{"formula": "LiNbO3-type MgTiO3", "sg": "R3c", "xc": "DFT-PBE", "remark": "doubtful: it includes the strain energy of another functional's geometry", "E_f [eV/atom]": -2.92, "expt.": "MgTiO3 (R-3): formation enthalpy -1570 kJ/mol (298 K, Kubaschewski's thermochemical tables)"}
{"formula": "nickel ditelluride", "sg": "Pa-3, cubic", "xc": "DFT (LDA)", "Hill-averaged shear modulus GH [GPa]": 41.19, "Young's modulus (Voigt–Reuss–Hill average) [GPa]": 108.2, "C11 [GPa]": 156.8, "C12 [GPa]": 66.52, "C44 [GPa]": 38.75, "polycrystalline Poisson's ratio ν (Hill average)": 0.313}
{"formula": "HfWS4", "sg": "Cmmm, orthorhombic", "case": "P = 1 GPa", "xc": "DFT-PBEsol", "density of electronic states g(E) within roughly 0.2 eV on either side of the Fermi level [states/eV per atom]": 0.700}
{"formula": "AgGaSSe", "sg": "P-6m2, hexagonal", "xc": "rVV10", "remark": "without LO-TO splitting", "top zone-centre optical mode [cm⁻¹]": 288}